Calculated properties

r2SCAN predicts that FePd4Mn4 (space group C2/m) (remark: not the ground state; doubtful: it relaxed to a cell whose proportions differ from the given one's by over 8%) has a volume of 15.0 Å³/atom.
PET-OMat-S (machine-learned potential) gives trigonal SrMgZn2In2 (space group P-3m1, no. 164) a volume of 24.4 Å³/atom.
PBEsol predicts that Ta4Nb3W (space group P4/mmm) has a volume of 17.3 Å³/atom.
PBEsol predicts that Ag5Li3 (space group P4/mmm) (-1% biaxial strain in the (110) plane) has a volume of 16.8 Å³/atom.
HSE06 predicts that Pb5SnSe6 (space group P-3m1) (+3% uniaxial strain along [0001]) has a volume of 29.3 Å³/atom.
PBEsol predicts that hexagonal Ga2GeN (space group P63/mmc, no. 194) (pressure: 12 GPa) has a volume of 12.6 Å³/atom.
PBEsol gives tetragonal HfRhIn5 (space group P4/mmm, no. 123) (pressure: 2 GPa) a volume of 20.7 Å³/atom.
r2SCAN gives triclinic TlC4O2F2 (space group P-1, no. 2) (under uniaxial strain of -0.75% in the [010] direction) a volume of 13.3 Å³/atom. Experiment gives unstrained TlC4O2F2 (P-1) a volume of 13.59 Å³/atom (293 K, diffraction).
PBEsol gives cubic Rb2LiNiF6 (space group Fm-3m, no. 225) ((111)-layered antiferromagnetic order) a volume of 13.2 Å³/atom.
PBEsol predicts that tetragonal Hf2TaSi2 (space group P4/mbm, no. 127) has a volume of 16.8 Å³/atom.
PET-OMat-S (machine-learned potential) predicts that HfRh4In2Si (space group P4/mmm) (-2% biaxial strain in the (001) plane) has a volume of 15.7 Å³/atom.
PBEsol predicts that ZrHfGa4 (space group P6/mmm) has a volume of 17.1 Å³/atom.
PET-OMat-S+D3(BJ) (machine-learned potential) predicts that InSeCl (space group P3m1) has a volume of 26.4 Å³/atom.
MACE-MPA-0 (machine-learned potential) gives Zr4FeNiAs2 (space group Pm) a volume of 17.7 Å³/atom.
HSE06 predicts that Ta4ReWTiMn (space group Pmm2) has a volume of 16.2 Å³/atom.
TPSS gives monoclinic Sc5InN6 (space group P2/m, no. 10) a volume of 11.7 Å³/atom.
PBEsol+D3 predicts that trigonal Ga2Al2Se3S (space group P3m1, no. 156) (pressure: 3 GPa) has a volume of 21.9 Å³/atom.
PET-OMAD-S (machine-learned potential) gives Pb2HgSSe2 (space group I4mm) a volume of 25.6 Å³/atom.
LDA predicts that cubic P (elemental phosphorus) (space group Pa-3, no. 205) (pressure: 1.5 GPa) has a volume of 13.9 Å³/atom. Experimentally, P (Cmce) at ambient pressure has a volume of 19.03 Å³/atom (293 K, diffraction).
AM05 predicts that TlPbIBr2 (space group Cmc21) has a volume of 37.3 Å³/atom.
SevenNet-l3i5+D3(BJ) (machine-learned potential) gives C18H12N4 (space group P-1) (at 0.5 GPa) a volume of 9.8 Å³/atom. In the lab, C18H12N4 (P-1) at ambient pressure shows a volume of 11.19 Å³/atom (295 K, diffraction).
PET-OMat-S (machine-learned potential) gives Ce3Ni2B2N3 (space group I4/mmm) (-1% biaxial strain in the (001) plane) a volume of 12.8 Å³/atom. Experimentally, unstrained Ce3Ni2B2N3 (I4/mmm) has a volume of 13.01 Å³/atom (diffraction).
GAM predicts that orthorhombic TiSe (titanium(II) selenide) (space group Pnma, no. 62) (biaxially strained by -3.6% in the (001) plane) has a volume of 17.0 Å³/atom. Measurements on unstrained TiSe (Pnma) find a volume of 17.56 Å³/atom (diffraction).
rVV10 gives triclinic C18H4Br4N4S4 (space group P-1, no. 2) (pressure: 2 GPa) a volume of 13.0 Å³/atom.